Calculated properties

| Crystal | Space group | Case | expt. | Theory | Result |
|---|---|---|---|---|---|
| Cs2Co2S2Cl | I4/mmm, #139 | - | - | r²SCAN+rVV10 | atomic volume 23.9 Å3/atom |
| YMn6Ga2Al4 | Amm2, #38 | - | - | r²SCAN | atomic volume 15.8 Å3/atom |
| CuMnO3 | Im-3 | - | - | r²SCAN | ρ 6.09 g/cm³; E_hull (compound itself excluded from the hull) 95 meV/atom; cohesive energy E_c 4.54 eV/atom; DOS at the Fermi level 0.61 per eV per atom |
| Sr2CuPdO4 | I-42m, #121 | - | - | GGA-PBE | E_form -1.65 eV/atom |
| V2Os | I4/mmm, #139 | - | - | r²SCAN+rVV10 | ρ 12.22 g/cm³; E_hull (compound itself excluded from the hull) 8 meV/atom; cohesive energy E_c 6.57 eV/atom; DOS at the Fermi level 0.61 per eV per atom |
| SnSbAs2 | R3m, #160 | - | - | r²SCAN | E_form 0.01 eV/atom |
| Ca2AuN | Cmcm, #63 | - | - | r²SCAN+rVV10 | incompressibility 68 GPa |
| Ta3Mo2C4 | P-3m1 | no spin | - | r²SCAN | E_form -0.47 eV/atom |
| gadolinium borate | P2_1/c, #14 | - | GdBO3 (C2/c): saturation moment per atom = 1.32 μB (powder, 2 K, magnetisation saturated in 9 T) | r²SCAN+rVV10 | maximum atomic magnetic moment μ_max 6.86 μ_B; μ_0M_s 0.00 T; energy change from FM to the most stable non-FM ordering -1 meV per magnetic atom |
| KCuFe2Se4 | P2/c | - | - | r²SCAN | ρ 4.10 g/cm³; cohesive energy E_c 3.68 eV/atom |
| MnPd2F6 | Cmmm, #65 | - | - | r²SCAN+U | magnetic moment 0.00 μB per atom |
| CuIn2TiO6 | P1, #1 | - | - | r²SCAN+U | ρ 6.33 g/cm³; E_hull (compound itself excluded from the hull) 85 meV/atom |
| Cu3N | Pm-3m | - | formation enthalpy = 17.8 kcal/mol (298 K) | r²SCAN | E_form 0.24 eV/atom |
| chalcopyrite magnesium silicon arsenide | - | - | - | PBEsol, at 300 K with vibrations | finite-temperature volume V at room temperature (DFT-PBEsol, vibrations included) 23.43 Å3/atom |
| ZrNb2NiB4 | Pmmm, #47 | - | - | r²SCAN | magnetic moment 0.00 μB per atom |
| CsAuO2 | Cmcm | - | - | r²SCAN+rVV10 | atomic volume 23.5 Å3/atom |